First-principles data

the RPA on the volume (on r2SCAN's orbitals) gives Cs<sub>2</sub>GeLi<sub>2</sub>O<sub>4</sub> in P-1, triclinic an equilibrium volume V<sub>0</sub> within the random phase approximation (RPA) of 16.51 Å³/atom. In the lab, it shows a volume of 16.72 Å³/atom (diffraction). r2SCAN predicts that Ti3NbAl2C2 in P3m1 has a calculated energy gap of 0.00 eV. HSE06 predicts that CaO3 in Aea2 has a volume per atom of 12.2 Å³/atom. r2SCAN+U predicts that HoAlO3 in Pnma has a shear modulus of 128 GPa and an E of 321 GPa.